Pressure slope of the gap: calculated and measured

PbCrO4 (P21/c): calculated: DFT-r2SCAN -63 meV/GPa | expt.: -46 meV/GPa (by optical absorption, on a natural single crystal)
tetragonal PbWO4: calculated: DFT-r2SCAN -64.2 meV/GPa | expt.: -62 meV/GPa (scheelite, direct gap)
wurtzite AlN (P63mc): calculated: DFT-r2SCAN 42.3 meV/GPa | expt.: 49 meV/GPa (wurtzite)
chalcopyrite ZnSnP2 (I-42d): calculated: DFT-r2SCAN 69.7 meV/GPa | expt.: 75 meV/GPa (chalcopyrite, 300 K, absorption)
scheelite SrWO4 (I41/a): calculated: DFT-r2SCAN -3.3 meV/GPa | expt.: 3.7 meV/GPa (scheelite, direct gap)
stibnite (Sb2S3): calculated: r2SCAN+rVV10 -48.8 meV/GPa | expt.: -70 meV/GPa
α-CoI2 (P-3m1): calculated: r2SCAN+U+rVV10 -49.5 meV/GPa | expt.: -82 meV/GPa (single crystal, 298 K, charge-transfer gap, linear fit under pressure, near-IR absorption edge)
sphalerite-type CdSe: calculated: r2SCAN+rVV10 40.1 meV/GPa | expt.: 58 meV/GPa (zincblende)